| Compound | Space group | Case | experimental value | Functional | Atomic volume [Å^3/atom] |
|---|---|---|---|---|---|
| SC16 GaAs | Pa-3 | +1.5% biaxial strain in the (111) plane | unstrained GaAs (F-43m): volume = 22.59 Å³/atom (diffraction) | MACE-MPA-0+D3(BJ) (machine-learned potential) | 21.6 |
| boron nitride | P-6m2, hexagonal | +1% uniaxial deformation along [11-20] | unstrained BN (F-43m): volume = 5.91 Å³/atom (diffraction) | rev-vdW-DF2 | 8.9 |
| InAlP2 | Pmc21 | - | - | GGA-PBEsol | 22.7 |
| AlPb | R-3m | - | - | GGA-PBE | 25.7 |
| beta-tin | I4_1/amd, tetragonal | - | volume = 27.06 Å³/atom (298 K, diffraction) | GGA-PBE | 28.2 |
| PdPt3GeSi3 | Pm, monoclinic | - | - | GGA-PBE | 15.7 |
| zirconium monocarbide | P6_3mc, hexagonal | initialized in form 1 of P63mc | ZrC (Fm-3m): volume = 12.98 Å³/atom (298 K, diffraction) | GGA-PBEsol | 15.9 |
| PtIn2 | Fm-3m | - | volume = 21.48 Å³/atom (diffraction) | PET-MAD-S 1.6 (machine-learned potential) | 21.9 |
| hexagonal close-packed magnesium metal | - | under 6 GPa pressure | Mg (P63/mmc) at ambient pressure: volume = 23.79 Å³/atom (diffraction) | PW91 | 20.1 |
| Pb4CdSe5 | I-4m2, tetragonal | - | - | GGA-PBEsol | 36.5 |
| Hf2WTi2C5 | R3m | - | - | GGA-PBEsol | 10.9 |
| SnSiGe8C2 | Cm | - | - | PET-MAD-S 1.6 (machine-learned potential) | 19.4 |
| HfZr3O8 | P-4m2, tetragonal | +0.75% equibiaxial strain in (001) | - | MACE-MPA-0 (machine-learned potential) | 11.8 |
| Zn2ScGe | P4/mmm, tetragonal | - | - | GGA-PBE | 16.8 |
| Sn8CuAu | C222, orthorhombic | +0.5% equibiaxial strain in (001) | - | SevenNet-l3i5 (machine-learned potential) | 25.6 |
| Pd2Ni2SiGe3 | Pm | - | - | GGA-PBEsol | 14.2 |
| Sn2CGe | Pm, monoclinic | under 6 GPa pressure | - | PW91 | 18.8 |
| HfSnGeSiS8 | P2 | - | - | MACE-MPA-0 (machine-learned potential) | 21.1 |
| Sn4Ru6YLa | P6/mmm, hexagonal | - | - | GGA-PBEsol | 19.3 |
| InCd2PO2 | I4/mmm, tetragonal | - | - | GGA-PBEsol | 17.2 |
| PtTiSi | F-43m, cubic | - | - | GGA-PBE | 17.1 |
| NbW2MoSi8 | Cmmm | -3% biaxial strain in the (100) plane | - | GGA-PBEsol | 12.9 |
| Mg2BrCl3 | C2/m | - | - | MACE-MPA-0+D3(BJ) (machine-learned potential) | 23.4 |
| metallic lithium | Im-3m, cubic | - | volume = 21.05 Å³/atom (20 K, diffraction) | GGA-PBEsol | 20.1 |